Calculated properties

| Compound | Space group | System | expt. | Theory | Remark | Result |
|---|---|---|---|---|---|---|
| HfSnS₂Te₂ | P3m1 | - | - | HSE06 hybrid DFT | - | calculated band-gap energy 0.00 eV |
| Na₃LuBr₆ | R3 | - | - | rSCAN | doubtful: it includes the strain energy of another functional's geometry | ΔEf -2.02 eV per atom |
| Cs₄BeBi₂ | R3̄m | - | - | DFT-LDA | - | ΔEf -0.34 eV per atom |
| Fe₂Co₄AlGaC₂ | I4/mmm | - | - | mBEEF | doubtful: it includes the strain energy of another functional's geometry | alloy formation enthalpy from the P4/mmm parent compounds FeCo₂AlC and FeCo₂GaC 1.103 meV atom⁻¹ |
| Cd3ZnO4 | P-43m | +1% biaxial strain in the (110) plane | unstrained Cd3ZnO4 (alloy, Fm-3m): optical gap 2.8 eV | HSE06 hybrid DFT | - | calculated minimum vertical band gap 1.197 eV; strain-induced change in total energy 1.433 meV atom⁻¹; avg. in-plane stress (+ = tension) 1.535 GPa |
| Sn₂SeS₃ | R3̄m | +2.4% (0001) biaxial strain | - | r2SCAN meta-GGA | - | strain-induced change in total energy 8.027 meV atom⁻¹; avg. in-plane stress (+ = tension) 2.089 GPa |
| HfIr | P4/mmm | - | - | HSEsol | - | lowest zone-centre optic mode frequency (negative when imaginary) 130.6 cm^-1 |
| TiGeO4 | Cmmm | - | - | DFT-LDA | without LO-TO splitting | top zone-centre optical mode 822 cm^-1 |
| Ta₄Ga₂CN | P3̄m1 | fixed Ta₄Al₂CN cell | - | GGA-PBEsol | - | density of states within about 0.2 eV of the Fermi energy 0.322 states/eV per atom |
| CaSnTe₂ | P4/mmm | -3% (001) biaxial strain | - | PET-OMat-S (machine-learned potential) | - | strain-induced change in total energy 21.12 meV atom⁻¹; avg. in-plane stress (+ = tension) -3.701 GPa |
| MoCu2Ag | P4/mmm | on the lattice of MoPt2Ag | - | GGA-PBEsol | - | average distance from each atom to its closest neighbor 2.748 angstrom; mean Cu-site bond distance (CN = 12) 2.789 angstrom |
| K₃AlP₂ | Ibam | - | - | HSE06 hybrid DFT | - | electron band mass 0.24 m_0 |
| Mg₂SeTe | R3̄m | - | - | HSE06 hybrid DFT | - | volume 23.1 Å³ per atom |
| Sc₃CoNi₂ | P4/mmm | - | - | SevenNet-0 (machine-learned potential) | - | modulus of rigidity (Hill average) 24.27 GPa; aggregate Young's modulus Y (VRH) 68.16 GPa; single-crystal elastic constant C11 148.3 GPa; single-crystal elastic constant C12 106.0 GPa; single-crystal elastic constant C13 102.4 GPa; single-crystal elastic constant C33 145.4 GPa |
| Al3InS6 | Cm | - | - | GGA-PBEsol | - | volume 25.1 Å³ per atom |
| Sr₂P₂O₂S₃ | C2/m | - | - | GGA-PBEsol | without LO-TO splitting | top zone-centre optical mode 894 cm^-1 |